DFT results

compound  space group  system  experimental value  functional  ionization energy [eV]
Ba2YTaO6  Fm-3m  (100) surface, ending in O over 2 Ba, from the bulk band edges  -  HSE06  4.97
Rb₂GeS₃(11-1) surface  C2/m  Rb termination above S, from the bulk band edges  -  HSE06  5.24
titanium vanadium oxide (Ti₃V₂O₉)  C2/c  (11-4) surface, 2 O (out of Ti₂O₉) termination above Ti₂O₇ (out of Ti₂O₉) and Ti₂V₄, from the bulk band edges  -  r2SCAN+U  5.59
Mg₆Se₅S(111) surface  C2/m  Mg₂Se₂ termination above Mg₂SeS, from the bulk band edges  -  r2SCAN  5.42
barium yttrium copper selenide (BaYCuSe₃)  Cmcm  (011) surface, Cu termination above Se, from the bulk band edges  -  r2SCAN+rVV10  5.27
TlSbTe₂(0001) surface  R-3m  a half layer of Tl termination above Te, from the bulk band edges  -  r2SCAN+rVV10  3.69
magnesium indium titanium oxide (MgIn₂TiO₆)  R3  (11-20) surface, O termination above O and O, from the bulk band edges  -  r2SCAN  7.06
GdMoO4Cl  C2/m  (001) surface, ending in O over Mo, from the bulk band edges  -  r2SCAN  8.22
C₆H₆O₄(001) surface  P2₁/m  H termination above H, C and 2 H, from the bulk band edges  -  r2SCAN+rVV10  6.86
α-SnSe  Pnma  (011) surface, ending in Se over Sn, from the bulk band edges  SnSe (orthorhombic (GeS-type, Pnma)): ionisation energy = 4.92 eV ((100) face, XPS secondary cut-off)  r2SCAN+rVV10  4.96
beta-SnB₄O₇(110) surface  -  O termination above Sn, from the bulk band edges  -  HSE06  6.90
parakeldyshite (Na₂ZrSi₂O₇)  P-1  (110) surface, O termination above Na, from the bulk band edges  -  r2SCAN  6.41